First-principles data

The (110) face of YSO (Cmce) (slab thickness = 7.7 Å) was studied in r2SCAN meta-GGA, where its computed lowest direct band-gap energy E_dir equals 2.445 eV.

Within r²SCAN+rVV10, the (101) face of lutetium molybdenum oxide (Lu2MoO6) (I-42m) (slab thickness = 7.7 Å) is found to have a computed lowest direct band-gap energy E_dir of 3.750 eV.

Within HSE12, the (010) surface of Cd2HgSeTe2 (Cmc21) (3.9 Å film) is found to have a computed lowest direct band-gap energy E_dir of 2.497 eV.

The (001) face of lanthanum vanadium oxide (LaVO4) (I41/a) (slab thickness = 8.9 Å) was studied in HISS, where its computed lowest direct band-gap energy E_dir equals 5.292 eV.

Within HSE12, SrSbO2Cl (Cmcm) is found to have a computed lowest direct band-gap energy E_dir of 4.568 eV.

cadmium zinc telluride (Cd3Zn2Te5) (I-4m2) was studied in HSE06 hybrid DFT, where its computed lowest direct band-gap energy E_dir equals 1.660 eV. When Zn0.40Cd0.60Te (alloy, F-43m) is measured, the band gap is 1.84 eV (film, 4.5 K, exciton photoluminescence plus binding energy).

ZnAlPS (R3m) was studied in DFT-LDA (remark: doubtful: the result may owe much to the strain of another method's geometry), where its computed lowest direct band-gap energy E_dir equals 1.808 eV.

The (110) face of titanium ruthenium nickel antimonide (Ti2RuNiSb2) (I-42d) (slab thickness = 6.3 Å) was studied in HISS, where its computed lowest direct band-gap energy E_dir equals 0.698 eV.

The (010) face of PbSnSTe (Cm) (slab thickness = 4.3 Å) was studied in HSE06 hybrid DFT, where its computed lowest direct band-gap energy E_dir equals 1.954 eV.

Within DFT (PBEsol), the (11-20) face of InGaPSb (P3m1) (slab thickness = 4.2 Å) is found to have a computed lowest direct band-gap energy E_dir of 1.424 eV.

calcium indium nitride (Ca3InN3) (Cmcm) was studied in HSE06 hybrid DFT, where its computed lowest direct band-gap energy E_dir equals 0.964 eV.

Within sX-LDA, a 2D sheet of In4S3Se3 (Pm) (1 monolayer) is found to have a computed lowest direct band-gap energy E_dir of 1.037 eV.

ZrSnS3Se (Cm) was studied in r²SCAN+rVV10, where its computed lowest direct band-gap energy E_dir equals 1.033 eV.

The (100) face of magnesium zinc selenide (MgZnSe2) (Pmn21) (slab thickness = 6.1 Å) was studied in DFT (PBEsol), where its computed lowest direct band-gap energy E_dir equals 2.314 eV.

A 2D sheet of WMoSSe3 (Pmc21) (1 monolayer) was studied in TASK, where its computed lowest direct band-gap energy E_dir equals 1.882 eV.

Within HISS+SOC, a (11-20) film of Cs3K2AuAs2 (about 9 Å thick (on the ordered crystal's own axes), with Ag for the outermost Au) is found to have a computed lowest direct band-gap energy E_dir of 0.770 eV.

The (110) face of half-Heusler TiIrAs (slab thickness = 4.2 Å) was studied in HSE06 hybrid DFT, where its computed lowest direct band-gap energy E_dir equals 0.695 eV.

Within HSE06 hybrid DFT, the (11-20) face of magnesium mercury zinc telluride (MgHg2ZnTe4) (R3m) (slab thickness = 6.8 Å) is found to have a computed lowest direct band-gap energy E_dir of 1.978 eV.

Within HSE12s+SOC, a 2D sheet of tantalum molybdenum selenide (TaMoSe4) (Cm) (1 monolayer) is found to have a computed lowest direct band-gap energy E_dir of 0.380 eV.

Within r2SCAN meta-GGA, the (110) face of thortveitite-type Ca2As2O7 (slab thickness = 11.1 Å) (remark: doubtful: the cells may differ in a second way, such as a distortion that only some of them made, so their differences needn't come from the stated change) is found to have a computed lowest direct band-gap energy E_dir of 4.523 eV.

The (100) face of mercury sulfide (HgS) (Pmmn) (slab thickness = 8.4 Å) was studied in sX-LDA, where its computed lowest direct band-gap energy E_dir equals 1.435 eV. As measured, bulk HgS (cinnabar (alpha), P3121) has a band gap of 2.1 eV (direct).

lanthanum thallium sulfide (LaTl5S4) (C2/m) was studied in r2SCAN meta-GGA, where its computed lowest direct band-gap energy E_dir equals 1.824 eV.

Within HSEsol, a 2D sheet of HgNO3I (Pnma) (N = 2 layers) is found to have a computed lowest direct band-gap energy E_dir of 3.742 eV.

Within LAK, a 2D sheet of tin platinum sulfide (Sn3PtS8) (R-3m) (1 monolayer) is found to have a computed lowest direct band-gap energy E_dir of 2.215 eV.